{"compound": "zinc potassium cyanide", "space_group": "Fd3̄m", "measured": "a = 12.54 Å (spinel)", "method": "BEEF-vdW", "length of lattice vector a [Å]": 12.741}
{"compound": "NaVSi2O6", "space_group": "C2/c", "measured": "a = 9.634, b = 8.741, c = 5.296 Å (on the paper's own axes)", "method": "optB88-vdW", "length of lattice vector a [Å]": 9.719, "lattice parameter b [Å]": 8.714, "unit-cell parameter c [Å]": 5.304, "unit cell parameter beta [deg]": 106.14}
{"compound": "antimonselite (antimony(III) selenide)", "measured": "a = 11.788, b = 3.979, c = 11.635 Å (300 K, powder XRD, on the paper's own axes)", "method": "LAK", "length of lattice vector a [Å]": 12.572, "lattice parameter b [Å]": 4.059, "unit-cell parameter c [Å]": 12.531}
{"compound": "inyoite (CaB₃O₃(OH)₅·4H₂O)", "method": "revPBE+D3", "length of lattice vector a [Å]": 8.275, "lattice parameter b [Å]": 12.089, "unit-cell parameter c [Å]": 10.608, "unit cell parameter beta [deg]": 114.13}
{"compound": "chalcopyrite AgFeSe2", "space_group": "I-42d", "method": "r2SCAN", "length of lattice vector a [Å]": 5.915, "unit-cell parameter c [Å]": 10.971}
{"compound": "inverse Heusler Fe₂CoSi", "measured": "a = 5.64 Å (polycrystal, 295 K, powder X-ray diffraction)", "method": "revPBE", "length of lattice vector a [Å]": 5.635}
{"compound": "stibnite Sb2S3", "space_group": "Pnma", "measured": "a = 11.284, b = 3.822, c = 11.203 Å (diffraction, on the paper's own axes)", "method": "RPBE", "remark": "it relaxed far from the starting structure", "length of lattice vector a [Å]": 15.189, "lattice parameter b [Å]": 3.894, "unit-cell parameter c [Å]": 11.482}
{"compound": "dimorphite (tetraarsenic trisulfide)", "measured": "a = 9.12, b = 7.99, c = 10.1 Å (diffraction, on the paper's own axes)", "method": "vdW-DF-cx", "length of lattice vector a [Å]": 8.946, "lattice parameter b [Å]": 7.825, "unit-cell parameter c [Å]": 10.121}
{"compound": "Nb₅Ga₃ intermetallic", "space_group": "I4/mcm", "measured": "a = 10.306, c = 5.07 Å (W5Si3 type)", "method": "RPBE", "length of lattice vector a [Å]": 10.419, "unit-cell parameter c [Å]": 5.111}
{"compound": "orthorhombic silver(I) sulfate", "measured": "a = 5.796, b = 10.224, c = 12.667 Å (diffraction, on the paper's own axes)", "method": "r2SCAN", "length of lattice vector a [Å]": 5.563, "unit-cell parameter c [Å]": 12.529}
{"compound": "potassium indium sulfide KInS₂", "space_group": "C2/c", "method": "PBE", "length of lattice vector a [Å]": 11.193, "lattice parameter b [Å]": 11.196, "unit-cell parameter c [Å]": 15.246, "unit cell parameter beta [deg]": 100.78}
{"compound": "thallium mercury selenide Tl₂Hg₃Se₄", "space_group": "C2/c", "method": "revPBE", "remark": "it relaxed far from the starting structure", "length of lattice vector a [Å]": 13.580, "lattice parameter b [Å]": 6.936, "unit-cell parameter c [Å]": 18.123, "unit cell parameter beta [deg]": 112.52}
{"compound": "zirconium germanide Zr₅Ge₃", "space_group": "P6₃/mcm", "measured": "a = 8.049, c = 5.613 Å (hexagonal Mn5Si3-type, powder, XRD Rietveld refinement)", "method": "PBE+D3", "length of lattice vector a [Å]": 8.015, "unit-cell parameter c [Å]": 5.550}
{"compound": "YCl3", "space_group": "C2/m", "measured": "a = 6.92, b = 11.94, c = 6.44 Å (diffraction, on the paper's own axes)", "method": "r2SCAN", "length of lattice vector a [Å]": 6.931, "lattice parameter b [Å]": 11.968, "unit-cell parameter c [Å]": 6.586, "unit cell parameter beta [deg]": 109.97}
{"compound": "selenium(IV) chloride", "space_group": "C2/c", "method": "RPBE", "remark": "it relaxed far from the starting structure", "length of lattice vector a [Å]": 18.885, "lattice parameter b [Å]": 10.771, "unit-cell parameter c [Å]": 18.013, "unit cell parameter beta [deg]": 112.85}
{"compound": "Pb₄Ga₄GeS₁₂", "space_group": "P4̄2₁c", "measured": "a = 12.673, c = 6.128 Å", "method": "BEEF-vdW", "length of lattice vector a [Å]": 13.034, "unit-cell parameter c [Å]": 6.300}
{"compound": "L21 Ni₂ZrAl", "measured": "a = 6.12 Å", "method": "LDA", "length of lattice vector a [Å]": 5.999}
{"compound": "B20 osmium monosilicide", "measured": "a = 4.729 Å", "method": "vdW-DF3-opt2", "length of lattice vector a [Å]": 4.776}
{"compound": "La2S3", "space_group": "Pnma", "measured": "a = 7.66, b = 4.22, c = 15.95 Å (diffraction, on the paper's own axes)", "method": "HSE06", "length of lattice vector a [Å]": 7.595, "lattice parameter b [Å]": 4.147, "unit-cell parameter c [Å]": 15.871}
{"compound": "RhSn2", "space_group": "I4/mcm", "measured": "a = 6.4, c = 5.64 Å (C16, above 500 C form)", "method": "OFR2", "length of lattice vector a [Å]": 6.401, "unit-cell parameter c [Å]": 5.691}
{"compound": "HoAu₃ intermetallic", "space_group": "Pmmn", "measured": "a = 4.966, b = 6.06, c = 5.086 Å (diffraction, on the paper's own axes)", "method": "OFR2", "length of lattice vector a [Å]": 4.971, "lattice parameter b [Å]": 6.053, "unit-cell parameter c [Å]": 5.065}
{"compound": "pyrochlore neodymium zirconium oxide", "measured": "a = 10.66 Å (pyrochlore, single crystal, 6 K, neutron diffraction)", "method": "r2SCAN+D3", "length of lattice vector a [Å]": 10.682}
{"compound": "hafnium germanide Hf₃Ge₂", "space_group": "P4/mbm", "measured": "a = 7.06, c = 3.72 Å (U3Si2 type)", "method": "vdW-DF3-opt2", "length of lattice vector a [Å]": 7.111, "unit-cell parameter c [Å]": 3.669}
{"compound": "SmBiW2O9", "space_group": "Pnma", "measured": "a = 32.38, b = 5.664, c = 3.996 Å (293 K, diffraction, on the paper's own axes)", "method": "PBEsol", "length of lattice vector a [Å]": 32.515, "lattice parameter b [Å]": 5.663, "unit-cell parameter c [Å]": 3.957}
{"compound": "molybdenum(III) sulfide", "space_group": "P2₁/m", "method": "HSE06+D3", "length of lattice vector a [Å]": 5.975, "lattice parameter b [Å]": 3.145, "unit-cell parameter c [Å]": 8.508, "unit cell parameter beta [deg]": 102.23}
{"compound": "YbCl2", "space_group": "Pbca", "measured": "a = 6.7, b = 13.18, c = 6.96 Å (diffraction, on the paper's own axes)", "method": "HSE06", "length of lattice vector a [Å]": 6.761, "lattice parameter b [Å]": 13.308, "unit-cell parameter c [Å]": 6.973}
{"compound": "MgCu2-type CePt₂", "measured": "a = 7.725 Å (C15)", "method": "PBE", "length of lattice vector a [Å]": 7.767}
{"compound": "potassium vanadium oxide KV₄O₁₀", "space_group": "Cmcm", "measured": "a = 3.678, b = 11.612, c = 18.633 Å (diffraction, on the paper's own axes)", "method": "r2SCAN+rVV10", "length of lattice vector a [Å]": 3.641, "lattice parameter b [Å]": 11.464, "unit-cell parameter c [Å]": 18.668}
{"compound": "tetragonal cerium dicarbide", "space_group": "I4/mmm", "measured": "a = 3.878, c = 6.488 Å", "method": "SCAN", "length of lattice vector a [Å]": 3.787, "unit-cell parameter c [Å]": 6.352}
{"compound": "rhombohedral B4C", "space_group": "R-3m", "measured": "a = 5.6, c = 12.12 Å", "method": "PBE0", "length of lattice vector a [Å]": 5.616, "unit-cell parameter c [Å]": 12.043}
{"compound": "antifluorite dimagnesium stannide", "space_group": "Fm3̄m", "measured": "a = 6.765 Å (300 K)", "method": "rVV10", "length of lattice vector a [Å]": 6.836}
{"compound": "Cs2Hg3S4", "space_group": "Ibam", "measured": "a = 6.278, b = 11.601, c = 14.431 Å (293 K, diffraction, on the paper's own axes)", "method": "PBEsol", "length of lattice vector a [Å]": 6.306, "lattice parameter b [Å]": 11.544, "unit-cell parameter c [Å]": 14.209}